{"compound": "LiSbS2", "space_group": "P4/mmm, No. 123", "method": "HSE06 hybrid DFT", "formation energy [eV/atom]": -0.64}
{"compound": "magnesium thioaluminate (MgAl2S4)", "space_group": "R-3m, No. 166", "method": "r2SCAN meta-GGA", "atomic volume [Å³ per atom]": 21.1, "experiment": "MgAl2S4 (Pnma): volume = 19.10 Å³/atom (diffraction)"}